Calculations on Cd$_{4}$SSe$_{2}$Te [#28] with DFT (r2SCAN) yield a lattice constant a of 8.742 Å, a lattice constant b of 8.742 Å and a lattice constant c of 6.155 Å. With DFT (r2SCAN), we obtain for SrPdGa$_{4}$ [#63] an elastic Debye temperature of 279.6 K. With TPSS, we obtain for the neutral Ti$_{W}$ defect in TiNbWAl [#216] (supercell size: 32 atoms, reference: pure elements) (remark: doubtful: it includes the strain energy of another functional's geometry) a formation energy of 0.34 eV. Calculations on In substituting for Si in HfGe2Si3N8 [R-3m] (1 in 6) with DFT (r2SCAN) yield a lattice constant a of 5.842 Å, a lattice constant c of 14.40 Å, a mean distance from the doped site to its 6 nearest neighbours of 2.150 Å and a change in volume per atom of 4.497 %. Calculations on the neutral K$_{i}$ defect in KNa$_{2}$SbCl$_{6}$ [#146] (calculated in a cell of 30 atoms) with DFT (r2SCAN) yield a net spin moment of the cell of 0.993 μB and a largest spin moment on one atom of 0.370 μB. Calculations on ScZn$_{2}$ [#194] with DFT (r2SCAN) yield a lattice constant a of 5.218 Å and a lattice constant c of 8.408 Å. Experiment gives ScZn2 (P63/mmc) a = 5.251, c = 8.477 Å (single crystal, single-crystal diffraction). Calculations on Nb$_{2}$PtAl$_{3}$ [#194] with MACE-MPA-0 (machine-learned potential) yield a volume of 15.9 Å³ per atom. With optPBE-vdW, we obtain for the VCr$_{3}$(0 0 1) surface [#63] (film 6.0 angstroms in thickness) a density of states within about 0.2 eV of the Fermi level of 1.317 states/eV per atom. With DFT-LDA, we obtain for Sc$_{3}$Ga$_{4}$Ge$_{2}$ [#189] a computed band gap of 0.00 eV. Calculations on the Rh$_{3}$Sn$_{4}$(10$\bar{1}$1) surface [#166] (film 10.5 angstroms in thickness) with r2SCAN+rVV10 yield a surface energy of 1.25 J/m². With r2SCAN+D3(BJ), we obtain for an isolated sheet of WMoS$_{4}$ [#35] (1 layer thick) an electron affinity of 4.20 eV. With r2SCAN+rVV10, we obtain for the Pd$_{Al}$ defect in τ-MnAl [#123] (1/16 substitution) a substitution energy of 0.00 eV.